ReSn3S2Se6 [No. 156]
functional: rev-vdW-DF2
mean atomic volume: 24.1 Å³ per atom

Ga2Sn4BiAs [No. 5]
functional: GGA-PBEsol
mean atomic volume: 31.1 Å³ per atom

La2Pd6In [No. 164]
functional: HSE06 hybrid DFT
mean atomic volume: 20.2 Å³ per atom

CaLaZn [I4mm]
functional: vdW-DF-C09
mean atomic volume: 28.5 Å³ per atom

Au3InBi [No. 156]
functional: OFR2
mean atomic volume: 22.6 Å³ per atom

CuBiO2 [P21/m]
functional: r2SCAN+D3(BJ)
mean atomic volume: 15.7 Å³ per atom

distrontium iridium tetroxide [No. 139], at a pressure of 15 GPa
functional: GGA-PBEsol
mean atomic volume: 12.6 Å³ per atom
measured: Sr2IrO4 (I41/acd) at ambient pressure: volume 13.89 Å³/atom (diffraction)

C18H8N4Te2 [No. 12]
functional: HSE06+D3(BJ)
mean atomic volume: 10.8 Å³ per atom

Pd9Ni2Au [No. 123], at a pressure of 3 GPa
functional: PET-OMat-S (machine-learned potential)
mean atomic volume: 14.6 Å³ per atom

Sn2H2Cl4 [No. 14]
functional: rVV10
mean atomic volume: 24.5 Å³ per atom

CsIBr6 [No. 2], initial structure: P1
functional: TM
mean atomic volume: 37.1 Å³ per atom

Ga2B2N3As [P3m1], at 4 GPa
functional: DFT-LDA
mean atomic volume: 11.0 Å³ per atom